DFT results

When δ′-Ti2N [I41/amd] (+2.4% uniaxial strain along [001]) is calculated with r²SCAN, the mean atomic volume is 12.8 Å³/atom. When unstrained Ti2N (I41/amd) is measured, the volume is 12.58 Å³/atom (diffraction).

We ran PET-OMat-S (machine-learned potential) on Pb$_5$Ir$_2$ [C2/c] and found that its mean atomic volume is 25.2 Å³/atom.

When ordered Ge$_{0.125}$Si$_{0.875}$ [Cm] ((010) in-plane biaxial strain of +0.8%) is calculated with Tersoff (force field), the mean atomic volume is 20.6 Å³/atom.

When Si-III (uniaxial [110] strain of +3%) is calculated with LC-ωPBE, the mean atomic volume is 18.1 Å³/atom. Experiment gives unstrained Si (Ia-3) a volume of 18.26 Å³/atom (diffraction).

We ran MS0 on AlPdSr [P$\bar{6}$2m] and found that its mean atomic volume is 22.5 Å³/atom.

We ran r²SCAN on Re$_2$Y$_2$CSi$_2$ [C2/m] (under 6 GPa) and found that its mean atomic volume is 16.5 Å³/atom.

When ordered Mg$_{0.25}$Cd$_{0.5}$Hg$_{0.25}$S$_{0.25}$Te$_{0.75}$ [Pm] is calculated with GGA-PBEsol, the mean atomic volume is 31.5 Å³/atom.

We ran HSE on Pt$_3$ReY$_2$Si$_4$ [P$\bar{4}$m2] ((001) in-plane biaxial strain of +1.5%) and found that its mean atomic volume is 17.2 Å³/atom.

When Sc$_4$PbBaO$_8$ [F$\bar{4}$3m] is calculated with OFR2, the mean atomic volume is 14.5 Å³/atom.

When Ir$_2$CoMn$_{13}$ [P4/mmm] is calculated with MACE-MPA-0 (machine-learned potential), the mean atomic volume is 11.7 Å³/atom.

We ran LDA on C$_4$F$_6$ [R$\bar{3}$m] (under 4.5 GPa) and found that its mean atomic volume is 10.2 Å³/atom.

We ran GGA-PBEsol on AgRbC$_2$ [P4/mmm] and found that its mean atomic volume is 26.1 Å³/atom.